Compound & Space group & Case & Method & Remark & Result & experiment \\
\hline
cubic Cs2RbAsF6 & No. 225 & ε_biax = +2.4% in the (110) plane & PBEsol & - & energy relative to the unstrained cell 2.712 meV/atom; mean in-plane stress, positive in tension 0.812 GPa & - \\
cubic ScInBr6 & No. 225 & - & PET-MAD-S 1.6+D3(BJ) (machine-learned potential) & - & volume 37 Å³ per atom & - \\
monoclinic YScN2 & No. 12 & - & SevenNet-l3i5+D3(BJ) (machine-learned potential) & - & energy of formation -1.9 eV per atom & - \\
triclinic Ag4Hg2Si2SeSTe6 & No. 1 & - & r2SCAN & doubtful: it includes the strain energy of another functional's geometry & energy of formation -0.2 eV per atom & - \\
tetragonal Ta2Ni2AlIn & No. 115 & - & r2SCAN+rVV10 & doubtful & hole mass (harmonic mean over directions) 0.164 m_e & - \\
trigonal SnNiIn2 & No. 156 & - & PBEsol & - & density of states within about 0.2 eV of the Fermi level 0.508 states/eV per atom & - \\
HfPtIn5 & P4/mmm & - & PBEsol & - & lowest optical phonon at the zone centre (negative if imaginary) 60.86 cm⁻¹ & - \\
orthorhombic Hf4InBi & No. 65 & - & HSE06 & - & calculated band gap 0.0 eV & - \\
rhombohedral C3H12GaN & No. 160 & - & MVS & - & calculated band gap 6.2 eV & - \\
VCrIr6 & P4/mmm & - & revTPSS & doubtful: it includes the strain energy of another functional's geometry & energy of formation -0.3 eV per atom & - \\
cubic ZnRhTe & No. 216 & ε_biax = +1.2% in the (110) plane & PET-OMAD-S (machine-learned potential) & - & energy relative to the unstrained cell 1.540 meV/atom; mean in-plane stress, positive in tension 1.023 GPa & - \\
orthorhombic carbon dioxide (CO2) & No. 62 & - & LDA & - & hole mass (harmonic mean over directions) 4.195 m_e & - \\
monoclinic Au2Ni2TeO6 & No. 12 & at the lattice parameters of Ag2Ni2TeO6 & HSE06 & - & net moment 0.4 μB per atom & - \\
orthorhombic AgRhGeS4 & No. 74 & - & PBEsol & - & mean electron mass 0.43 electron masses & - \\
Cd3HgS2Te2 & Pmm2 & - & PET-MAD-S 1.6 (machine-learned potential) & - & energy of formation -0.6 eV per atom & - \\
rhombohedral SbSe2 & No. 166 & - & rVV10 & doubtful: it relaxed to a cell whose proportions differ from the given one's by over 8% & density of states within about 0.2 eV of the Fermi level 0.715 states/eV per atom & - \\
Zn2ScPd3 & P4/mmm & - & HSE06 & - & density of states within about 0.2 eV of the Fermi level 0.252 states/eV per atom & - \\
tetragonal Zr2WAl & No. 123 & at the lattice parameters of Ti2WAl & PBEsol & - & bulk modulus 247 GPa & - \\
trigonal NbVI6 & No. 162 & +1.5% [11-20] uniaxial strain & mBEEF & - & largest spin moment on one atom 2.524 μB & - \\
rhombohedral double perovskite Ba2BiTaO6 & - & +1.2% shear, axes [1-100] and [0001] & PBEsol & doubtful & hole mass (harmonic mean over directions) 0.414 m_e & - \\
tetragonal BaMgTe2 & No. 123 & - & LDA & - & volume 35 Å³ per atom & - \\
trigonal Ir3Si2 & No. 164 & ε_biax = +2% in the (0001) plane & MACE-MPA-0 (machine-learned potential) & - & volume 15 Å³ per atom & - \\
tetragonal BaLa5S8 & No. 82 & - & PBEsol & - & elastic constant C33 143.4 GPa; elastic constant C44 36.39 GPa; Poisson's ratio (Hill average) 0.285; longitudinal speed of sound in a polycrystal 4.847 km/s; transverse speed of sound in a polycrystal 2.658 km/s; elastic Debye temperature 307.8 K & - \\
triclinic InSO3H & No. 2 & at the lattice parameters of InSeO3H & r2SCAN & - & calculated smallest direct gap 1.813 eV & - \\
monoclinic Ni2Fe2Co2Pd & No. 6 & Pm atomic arrangement with 42% mixed pairs & HSE06 & - & net moment 1.8 μB per atom & - \\
triclinic Cu2HPO4 & No. 1 & - & r2SCAN & - & hole mass (harmonic mean over directions) 3.026 m_e & - \\
GdNiGa4Ge2 & R-3m & - & MACE-MPA-0 (machine-learned potential) & - & lowest optical phonon at the zone centre (negative if imaginary) 46.18 cm⁻¹ & - \\
monoclinic Ag2In2S3Te & No. 5 & - & M06 & - & calculated smallest direct gap 1.729 eV & - \\
tetragonal CoAu7 & No. 139 & - & PBEsol & not the ground state & net moment 0.2 μB per atom & - \\
zincblende magnesium sulfide & - & - & r2SCAN & - & volume 23 Å³ per atom & MgS (Fm-3m): volume = 17.61 Å³/atom (diffraction) \\
monoclinic In3Ga2N5 & No. 12 & - & RPA@r2SCAN & - & energy of formation 0.1 eV per atom & - \\
tetragonal PbSnSTe & No. 123 & - & LAK & doubtful: it includes the strain energy of another functional's geometry & energy of formation -0.4 eV per atom & - \\